First-principles data

crystal & space group & case & functional & volume per atom [Å3/atom] & experiment \\
\hline
montroydite (HgO) & Pnma & -2.4% uniaxial strain along [010] & rev-vdW-DF2 & 16.4 & unstrained HgO (Pnma): volume 16.07 Å³/atom (diffraction) \\